Computed values

At the PBEsol level, PbMg2ZnSeTe3 (Amm2) (remark: without LO-TO splitting) shows an ω_max(Γ) of 225 cm-1.
According to vdW-DF, tetragonal CaMgAu₂ (#123) ([100], [001] shear strain component = +2.4%) (remark: without LO-TO splitting) has an ω_max(Γ) of 228 cm-1.
According to PBEsol, γ-magnesium orthogermanate (+2% biaxial strain in (001), no Poisson relaxation) (remark: without LO-TO splitting) has an ω_max(Γ) of 709 cm-1. As measured, unstrained Mg2GeO4 (Fd-3m) has a highest zone-centre phonon of 777 cm⁻¹ (powder, Raman).
According to PET-OMAD-S (machine-learned potential), rhombohedral InGa₃AsBi₃ (#160) (remark: without LO-TO splitting) has an ω_max(Γ) of 230 cm-1.
At the PBEsol level, tetragonal Rb₂HfIBr₅ (#107) ([110], [001] shear strain component = +0.75%) (remark: without LO-TO splitting) shows an ω_max(Γ) of 198 cm-1.
At the r2SCAN+D3(BJ) level, triclinic Au₂AsPSe₈ (#1) (remark: without LO-TO splitting) shows an ω_max(Γ) of 466 cm-1.
According to LDA, Sn3O4 (P21/c) (remark: without LO-TO splitting) has an ω_max(Γ) of 701 cm-1. Measurements on Sn3O4 (monoclinic, P21/c) find a highest zone-centre phonon of 700 cm⁻¹ (film, 295 K, Raman).
At the EAM (force field) level, tetragonal Ta₃Pd₂ (#139) (under biaxial strain of +2% in the (001) plane) (remark: without LO-TO splitting) shows an ω_max(Γ) of 154 cm-1.
According to GFN1-xTB (tight binding), rhombohedral Pb₃SnTe₄ (#166) (remark: without LO-TO splitting) has an ω_max(Γ) of 192 cm-1. Experiment gives Sn0.25Pb0.75Te (alloy, Fm-3m) a highest zone-centre phonon of 35.7 cm⁻¹ (film, 300 K, infrared reflectivity).
At the PET-OMat-S (machine-learned potential) level, Ag2ZnGeS4 (I-42m) (remark: without LO-TO splitting) shows an ω_max(Γ) of 350 cm-1.
At the r2SCAN level, Ag2CdSnS3Se (Cm) (remark: without LO-TO splitting) shows an ω_max(Γ) of 331 cm-1.
According to PBEsol, tetragonal Pd₂PtAu (#123) (remark: without LO-TO splitting) has an ω_max(Γ) of 204 cm-1.